Calculated properties

cubic lanthanum zirconate [No. 227], Mn-for-Zr substitution, 1 of 8 replaced by r2SCAN+rVV10 => substitution energy 5.5 eV
cubic Mg₂AuAg [No. 225], (110) face, slab thickness = 13.9 Å by GGA-PBEsol => work function 4.1 eV
Ru2GeSi [Fm-3m], neutral Si vacancy, 32-atom cell by GGA-PBEsol => density of states within about 0.4 eV of the Fermi level 0.337 states/eV per atom
orthorhombic Y₂Rh₂Zn [No. 71] by PET-OMat-S (machine-learned potential) => formation energy -0.8 eV per atom
monoclinic In₂Ga₆Se₇S [No. 8] by vdW-DF3-opt1 (remark: doubtful: it includes the strain energy of another functional's geometry) => formation energy -0.5 eV per atom
tetragonal Pb₃S₂Se [No. 123], Sn-for-Pb substitution (next to 5 S and 1 Se), 1 of 12 replaced by HSE (remark: doubtful: the cells may differ in a second way, such as a distortion that only some of them made, so their differences needn't come from the stated change) => calculated widest gap near the Fermi level 0.754 eV, calculated gap between filled and empty levels 0.754 eV
BaSi2 [P6/mmm] by r²SCAN => lattice constant a 4.107 Å, lattice constant c 5.128 Å; vs observed: a = 4.39, c = 4.83 Å (diffraction)
cubic Mn₃Co [No. 225], (110) face, slab thickness = 6.0 Å by HSE => magnetic moment 3.5 μB per atom
trigonal Ru₂Ni₅Ge₂Si₂ [No. 156], neutral Ru on the Si site (11-fold site), 33-atom host supercell, chemical potentials taken from the elemental phases by HSE (remark: doubtful: it includes the strain energy of another functional's geometry) => formation energy 3.5 eV
trigonal BaCaIrZn₆ [No. 156] by r²SCAN => density of states within about 0.4 eV of the Fermi level 0.428 states/eV per atom
tetragonal RhPtNi₂Ge₂ [No. 99] by HSE (remark: doubtful: it includes the strain energy of another functional's geometry) => formation energy -0.5 eV per atom
Co₂PtNi₂Al₅, film, in (101) orientation,, around 8 Å in thickness, indices relative to the ordered structure's axes, outermost Al exchanged for Fe by GGA-PBEsol => work function 4.3 eV
TiBi2 [Fddd], (100) surface, 8.6 Å film by r2SCAN+SOC (remark: doubtful: it includes the strain energy of another functional's geometry) => surface energy 0.6 J/m²
Mg2Pd9Au [P4/mmm], neutral Au-on-Mg antisite, 24-atom cell, from the pure elements by HSE (remark: doubtful: it includes the strain energy of another functional's geometry) => formation energy 1.9 eV
HfTaSe2Te2 [Cm], sheet, 1 layer by HSE03 => density of states within about 0.2 eV of the Fermi level 0.392 states/eV per atom
gamma-indium monoselenide, Ir-for-Se substitution (site 1 of 2), 12.5% Ir doping by r2SCAN+D3(BJ) => lattice constant a 4.083 Å, lattice constant c 22.55 Å, mean distance from the doped site to its 3 nearest neighbours 2.614 Å, change in volume per atom -8.200 %